Simulation summary

Within PBEsol, Al3PAs2 in P3m1 (+1.2% biaxial strain in the (0001) plane) is found to have an E(ε) − E(0) of 3.172 meV per atom and an average in-plane normal stress (+ tensile, − compressive) of 1.937 GPa.

Within SevenNet-0 (machine-learned potential), CuNd2S4 in #139 is found to have an average volume per atom of 21 Å³ per atom.

Within PBE, Mn2SeTe in #187 (-1.2% isotropic strain within the (0001) plane) is found to have a net magnetic moment μ of 0.0 μ_B/atom.

A two-dimensional structure of BrMnO was studied in HSE06, where its net magnetic moment μ equals 1.3 μ_B/atom.

In the lab, unstrained AlN (P63mc) shows a volume of 10.43 Å³/atom (diffraction). AlN in Fm-3m (+1% biaxial strain in the (111) plane) was studied in MEAM (force field), where its average volume per atom equals 9 Å³ per atom.

As measured, AgCl6Cs2Sb (Fm-3m) at ambient pressure has a volume of 30.32 Å³/atom (213 K, diffraction). Within MACE-MPA-0 (machine-learned potential), AgCl6Cs2Sb in #123 (at 6 gigapascals) is found to have an average volume per atom of 27 Å³ per atom.

Within PET-OMAD-S (machine-learned potential), C2MoSi in #46 is found to have an average volume per atom of 12 Å³ per atom.

GeSi7 in #156 was studied in PET-MAD-S 1.6 (machine-learned potential), where its lowest zone-center optical phonon frequency (negative if imaginary) equals 79.85 cm^-1.

Within PBEsol, Ba2HgGa2O6 in R-3m is found to have a calculated minimum direct band gap of 0.631 eV.

Within LDA (VWN), HfN4Ti3 in #12 (-3% isotropic strain within the (100) plane) is found to have a calculated bandgap of 0.0 eV.

When Ni (Fm-3m) is measured, the saturation moment per atom is 0.6 μB (bulk value). hcp Ni in #194 was studied in rSCAN, where its net magnetic moment μ equals 0.7 μ_B/atom.

O4TaV in #166 was studied in r2SCAN, where its lowest zone-center optical phonon frequency (negative if imaginary) equals 56.92 cm^-1.